Calculated properties

When an As_S center (site 3 of 3) in Pb2SSe [Cm, No. 8] (x_As = 11.1%) is calculated with r2SCAN meta-GGA, the calculated widest band gap in the vicinity of the Fermi level is 0.532 eV and the calculated occupied-unoccupied gap is 0.000 eV. As measured, undoped PbS0.5Se0.5 (alloy, Fm-3m) has a band gap of 0.33 eV (300 K).
When Hg3Zn5FeSe9 [Cm] (close pair) is calculated with HSE06 hybrid DFT (remark: doubtful), the calculated widest band gap in the vicinity of the Fermi level is 0.809 eV.